| Crystal | Space group | Theory | Remark | Result | lab value |
|---|---|---|---|---|---|
| Li4TeS3 | P1 | r²SCAN | - | CBM effective mass 0.39 m0 | - |
| ZrMo₂N | P4/nmm | PET-MAD-S 1.6 (machine-learned potential) | - | bulk modulus B_0 218 GPa | - |
| CsLi2ScBr6 | R-3 | SCAN0 | - | calculated E_g 5.78 eV | - |
| tetragonal hafnium dioxide | - | GGA-PBEsol | without LO-TO splitting | highest optical phonon frequency at Γ 674 cm⁻¹ | HfO2 (P21/c): highest zone-centre phonon 773 cm⁻¹ (Raman scattering) |
| CaAu2Sn2 | I4/mmm | GGA-PBEsol | - | DOS near E_F (about ±0.2 eV) 0.337 states/eV per atom | - |
| HfPtSSe₃ | P3m1 | DFT-LDA | - | calculated E_g 0.29 eV | - |
| Hf₂TiSiC₄ | P3m1 | HSE | - | heat of formation -0.23 eV atom⁻¹ | - |
| Rb₃TlSi₂Se₆ | P1 | SG4 | doubtful | hole effective mass (harmonic mean over directions) 1.592 m0 | - |